compound & symmetry & system & observed & functional & remark & result \\
\hline
Mo2PtAg & Pmm2 & -3.6% uniaxial strain along [010], other dimensions held & - & DFT (LDA) & doubtful & strain energy E$_s$ 33.72 meV/atom \\
HfNbSe$_4$ & - & 2D slab & - & DFT-PBE & - & DOS within ~0.2 eV of E$_F$ 0.413 states/eV per atom \\
NiAs-type MnSb & - & - & volume = 21.42 Å³/atom (diffraction) & PET-OMat-S (machine-learned potential) & - & mean atomic volume 20.1 A^3/atom \\
AgY$_2$Ge$_2$ & P4/mbm & ε$_{biax}$ = +2% in the (100) plane & - & DFT-PBE & - & c lattice constant 4.360 Å; volumetric mass density 6.399 g/cm³; avg. NN distance r$_{NN}$ 2.768 Å; smallest first-neighbour distance of silver 2.772 Å; largest Ag–ligand distance in the first coordination shell 2.872 Å; strain along the (100) plane normal -1.648 % \\